Calculations on B2 HfCo(110) in Pm-3m (d_slab = 13.2 Å) with DFT (PBEsol) (remark: not the ground state) yield a mean distance to the nearest neighbour of 2.624 Å, a distance between the film's outermost nuclei of 11.11 Å and a shortest distance between two atoms of 2.503 Å. With PBEsol+SOC, we obtain for a film with its surfaces parallel to the (100) planes of tantalum trialuminide (~8 Å thick, outermost Al replaced by Pd) a density of states within about 0.2 eV of the Fermi level of 0.833 states/eV per atom. Calculations on HfNbO4(001) in P21/c (d_slab = 5.3 Å) with DFT-LDA yield a density of states within about 0.2 eV of the Fermi level of 0.432 states/eV per atom. Calculations on a neutral P vacancy (site 2 of 3) in Ga5AlP3As3 in P1 (36-atom cell) with DFT (PBEsol) yield a mean outward shift of the defect site's first shell of neighbours of -0.176 Å and a largest shift of a host atom of 0.778 Å. With DFT (PBE), we obtain for vanadium metal(110) in Im-3m (d_slab = 10.6 Å) a surface energy of 2.37 J/m2. When V (bcc, Im-3m) is measured, the mean surface energy is 2.5 J/m². With HSE06 hybrid DFT, we obtain for Sb substituting for Se (next to 3 Hg and 1 Zn) in HgZnSe2 in P3m1 (1 in 16) (remark: doubtful) a net spin moment of the cell of 0.014 μB and a largest spin moment on one atom of 0.003 μB. With PET-OMAD-S (machine-learned potential), we obtain for HfNF in F-43m a volume of 11.2 Å³/atom. Calculations on a 2D slab of W3S4Se2 in Cm (1L nanosheet) with optB88-vdW yield a mean electron effective mass of 0.35 m_e. Calculations on c-boron nitride(110) (d_slab = 12.8 Å) with DFT (PBEsol) yield an ionization energy of 6.71 eV. With r2SCAN meta-GGA, we obtain for a film with its surfaces parallel to the (11-20) planes of nickel monoaluminide (~8 Å thick ({110} of the parent cubic lattice), outermost Al replaced by Ga) a density of states within about 0.2 eV of the Fermi level of 0.574 states/eV per atom. With DFT (PBEsol), we obtain for Sr2TiNbO6 in Fm-3m a volume of 12.4 Å³/atom. Calculations on a neutral titanium-on-zirconium antisite defect (Ti_{Zr}) in ordered Zr0.5Ti0.5O2 in Pnc2 (periodic cell with 24 atoms) with HSE06 hybrid DFT yield a theoretical widest gap near the Fermi level of 4.320 eV and a theoretical gap between filled and empty levels of 4.320 eV. As measured, undoped Zr0.5Ti0.5O2 (alloy, Pbcn) has a band gap of 3.65 eV (diffuse reflectance at room temperature).